compound	space group	system	functional	estimated photon energy of 5d → 4f emission from trivalent cerium [eV]
Ba5Sc6O14	Cmc21, #36	site: Ba2	an estimate of Ce³⁺'s light (PBEsol ΔSCF and a learned potential's force constants, scaled to measurement)	2.76
BaSi(PO4)2	C2/m	-	an estimate of Ce³⁺'s light (r2SCAN+U ΔSCF and a learned potential's force constants, scaled to measurement)	3.99
BaSeO3	P21/m, #11	-	an estimate of Ce³⁺'s light (PBEsol ΔSCF and a learned potential's force constants, scaled to measurement)	3.52
Gd2OSe2	Pnma, #62	-	an estimate of Ce³⁺'s light (PBEsol ΔSCF and a learned potential's force constants, scaled to measurement)	2.43